{"formula": "ReFeAl", "sg": "No. 107", "case": "at the lattice parameters of MnFeAl", "xc": "GGA-PBEsol", "D(E) averaged from about 0.2 eV below to about 0.2 eV above EF [states/eV per atom]": 0.692, "Fermi velocity averaged over the Fermi surface [10⁵ m/s]": 2.279}
{"formula": "Fe6Co2MnNi", "sg": "No. 107", "case": "I4mm-ordered, unlike-pair fraction 71%", "xc": "r²SCAN", "remark": "doubtful: the cell isn't fully relaxed", "magnetization M [μB/atom]": 2.45}
{"formula": "BeAg2GeO4", "sg": "No. 82", "xc": "r²SCAN", "formation energy per atom [eV atom⁻¹]": -1.48}
{"formula": "Pd4Cu3Pb", "sg": "No. 139", "xc": "r²SCAN", "average volume per atom [Å3/atom]": 14.7}
{"formula": "Cd2Sn2AsSb3", "sg": "C2", "case": "-0.75% biaxial strain in the (100) plane", "xc": "GGA-PBEsol", "energy relative to the unstrained structure [meV atom⁻¹]": 0.686, "average in-plane normal stress (+ tensile, − compressive) [GPa]": -0.396}
{"formula": "Ta2IrNi8", "sg": "No. 12", "xc": "GGA-PBEsol", "formation energy per atom [eV atom⁻¹]": -0.27}
{"formula": "B20 PtAl", "case": "uniaxial strain ε = -1.6% along [001]", "xc": "HSE", "average volume per atom [Å3/atom]": 14.4}
{"formula": "C7H5As", "sg": "No. 7", "xc": "PET-OMAD-S+D3(BJ) (machine-learned potential)", "remark": "without LO-TO splitting", "maximum zone-center phonon frequency (no LO-TO splitting) [1/cm]": 3250}
{"formula": "Y6P3As2Bi", "sg": "No. 12", "xc": "BEEF-vdW", "remark": "doubtful: it includes the strain energy of another functional's geometry", "formation energy per atom [eV atom⁻¹]": -1.44}
{"formula": "In3Ga4P4As3", "sg": "R3m", "case": "-4.5% biaxial strain in the (0001) plane", "xc": "SevenNet-l3i5 (machine-learned potential)", "average volume per atom [Å3/atom]": 22.9}
{"formula": "monoclinic NbTe2", "sg": "C2/m", "case": "+1.5% biaxial strain in the (010) plane", "xc": "GGA-PBEsol", "D(E) averaged from about 0.2 eV below to about 0.2 eV above EF [states/eV per atom]": 0.411, "energy relative to the unstrained structure [meV atom⁻¹]": 2.582, "average in-plane normal stress (+ tensile, − compressive) [GPa]": 1.295}
{"formula": "HfInSe2", "sg": "R-3m", "xc": "PET-OMat-S (machine-learned potential)", "modulus of rigidity (Hill average) [GPa]": 13.61, "Young's modulus E in the Hill approximation [GPa]": 36.22, "second-order elastic constant C11 [GPa]": 78.13, "second-order elastic constant C12 [GPa]": 21.85, "second-order elastic constant C13 [GPa]": 12.27, "second-order elastic constant C33 [GPa]": 72.71}
{"formula": "GdKSe2", "sg": "No. 166", "case": "at the lattice parameters of GdTlSe2", "xc": "GGA-PBEsol", "magnetization M [μB/atom]": 1.75}
{"formula": "Ag3Ru4", "sg": "R-3m", "xc": "r²SCAN", "remark": "doubtful: it includes the strain energy of another functional's geometry", "formation energy per atom [eV atom⁻¹]": 0.28}
{"formula": "Heusler Ni2CuSn", "xc": "r²SCAN", "unit cell dimension a [angstrom]": 5.916, "crystallographic density Dx [g/cm³]": 9.612, "mean nearest-neighbour (NN) spacing [angstrom]": 2.562, "smallest first-neighbour distance of tin [angstrom]": 2.562, "d_max from Sn to its first coordination shell [angstrom]": 2.562, "measured": "a = 5.932 Å (diffraction)"}
{"formula": "TiVS2Se2", "sg": "P-3m1", "xc": "LDA", "remark": "doubtful; without LO-TO splitting", "maximum zone-center phonon frequency (no LO-TO splitting) [1/cm]": 414}